Within rSCAN, ordered Ge0.25Si0.75O2 (#5) is found to have a calculated band gap of 5.62 eV.

Within PBE, LaAgBiSb (P4/nmm) (remark: without LO-TO splitting) is found to have a highest zone-center phonon of 139 cm⁻¹.

Within r2SCAN, α-Ti (P63/mmc) (+1.5% biaxial strain in the (0001) plane) is found to have a calculated band gap of 0.00 eV. Experimentally, unstrained Ti (P63/mmc) has a band gap of 0 eV (a metal, no gap).

GaBAsSb (#160) was studied in PBE, where its lowest optical phonon at the zone centre (negative if imaginary) equals 71.33 cm⁻¹.

Ga2MgS2Se2 (#5) was studied in PBE0@PBE, where its calculated band gap equals 3.95 eV.

MoZrN2 (#166) was studied in MACE-MPA-0 (machine-learned potential), where its shear modulus (Hill average) equals 69.49 GPa, its Young's modulus (Hill average) equals 189.0 GPa, its elastic constant C11 equals 322.7 GPa, its elastic constant C12 equals 179.5 GPa, its elastic constant C13 equals 188.0 GPa and its elastic constant C33 equals 272.6 GPa.

ordered Hf0.5Ti0.5NbO4 (#25) was studied in SevenNet-l3i5 (machine-learned potential), where its lowest optical phonon at the zone centre (negative if imaginary) equals -67.25 cm⁻¹.

Within PBEsol, Sn3CoHf5 (#193) is found to have a density of states within about 0.4 eV of the Fermi level of 0.803 states/eV per atom.

CoY6Br10 (#2) (uniaxial strain ∥ [100]: -2%) was studied in PET-OMat-S (machine-learned potential), where its volume equals 32.4 Å³ per atom.

Within CHGNet 0.3.0 (machine-learned potential), zinc-blende aluminum arsenide (remark: without LO-TO splitting) is found to have a highest zone-center phonon of 183 cm⁻¹. Experimentally, AlAs (F-43m) has a highest zone-centre phonon of 363 cm⁻¹ (zinc blende, Raman).

ordered InP0.5As0.5 (#216) ((001) in-plane biaxial strain of -1.6%) was studied in PET-OMat-S+D3(BJ) (machine-learned potential), where its volume equals 26.6 Å³ per atom.

copper hydride (#186) was studied in PBEsol, where its calculated band gap equals 0.57 eV.

WCrN2 (#25) (+3% shear, axes [010] and [001]) was studied in PBEsol (remark: doubtful), where its density of states within about 0.2 eV of the Fermi level equals 0.613 states/eV per atom, its mean Fermi velocity equals 3.410 10⁵ m/s, its energy relative to the unstrained cell equals 6.223 meV/atom and its shear stress equals 7.334 GPa.

ZrWS3Se (#156) was studied in GFN1-xTB (tight binding) (remark: doubtful: it relaxed to a cell whose proportions differ from the given one's by over 8%), where its volume equals 19.6 Å³ per atom.

BiPb2InO6 (#225) was studied in SevenNet-l3i5 (machine-learned potential), where its formation energy equals -1.01 eV per atom.

Al2W3Ti3C4 (#164) was studied in PET-MAD-S 1.6 (machine-learned potential), where its shear modulus (Hill average) equals 119.5 GPa, its Young's modulus (Hill average) equals 295.6 GPa, its elastic constant C11 equals 318.1 GPa, its elastic constant C12 equals 93.48 GPa, its elastic constant C13 equals 134.6 GPa and its elastic constant C33 equals 324.0 GPa.

Within PBE, TaSrNO2 (#25) (remark: doubtful: it includes the strain energy of another functional's geometry) is found to have a formation energy of -2.34 eV per atom.

Within MACE-MPA-0 (machine-learned potential), MgCd2MnS4 (Pm) is found to have a lowest optical phonon at the zone centre (negative if imaginary) of 39.36 cm⁻¹.

Within PBEsol, ordered Ta0.2Nb0.8P (#187) ((0001) in-plane biaxial strain of -1%) is found to have a strain normal to the (0001) plane of 0.691 %.

A freestanding sheet of ordered ScSbSe1.5Te1.5 was studied in LDA (remark: doubtful), where its electron affinity equals 4.88 eV.

SnCuO2 (#99) was studied in rev-vdW-DF2, where its volume equals 16.0 Å³ per atom.

Within PBEsol, MgZnSe2 (Cmmm) is found to have a hole mass (harmonic mean over directions) of 0.596 m_e.

Within PBE, AlIn2AsSb2 (#6) is found to have a lattice constant a of 7.780 Å, a lattice constant b of 4.477 Å, a lattice constant c of 11.01 Å, a density of 4.982 g/cm³, a mean distance to the nearest neighbour of 2.669 Å and a β of the conventional cell of 90.08 °.

ordered MoS1.25Se0.75 (#6) (ordering with Pm symmetry, 55% of pairs unlike) was studied in SevenNet-l3i5+D3(BJ) (machine-learned potential), where its volume equals 18.2 Å³ per atom.

Within PBE, WHf3C4 (#166) is found to have a volume of 11.9 Å³ per atom.

ordered CdSe0.25Te0.75 (#156) (+2% biaxial strain parallel to (0001), zero out-of-plane strain) was studied in MACE-MPA-0 (machine-learned potential), where its lowest optical phonon at the zone centre (negative if imaginary) equals 24.96 cm⁻¹.

Within SevenNet-0 (machine-learned potential), AgNi2Pt6Fe3 (#12) ((010) in-plane biaxial strain of -1.2%) is found to have an energy relative to the unstrained cell of 3.305 meV/atom and a mean in-plane stress, positive in tension of -3.067 GPa.

Within MACE-MPA-0 (machine-learned potential), NiFe2Mn3 (#25) is found to have a shear modulus (Hill average) of 85.26 GPa and a Young's modulus (Hill average) of 211.2 GPa.

4H-silicon carbide (starting from the P63mc structure) was studied in r2SCAN, where its energy relative to the R3m structure equals 0.00 meV/atom.

Sr2ZrSnO6 (Amm2) was studied in MACE-MPA-0+D3(BJ) (machine-learned potential), where its lowest optical phonon at the zone centre (negative if imaginary) equals 22.02 cm⁻¹.

Within PBE, Cd2SnSiN4 (Pc) (+3% shear strain between [010] and [001]) is found to have a mean distance to the nearest neighbour of 1.964 Å, a shortest distance from Cd to its first shell of neighbours of 2.239 Å and a longest distance from Cd to its first shell of neighbours of 2.406 Å.

ordered In0.75Ga0.25Te0.5Se0.5 (#22) (uniaxial strain ∥ [001]: +2%) was studied in r2SCAN, where its longest distance from In to its first shell of neighbours equals 3.586 Å and its mean transverse strain equals -0.384 %.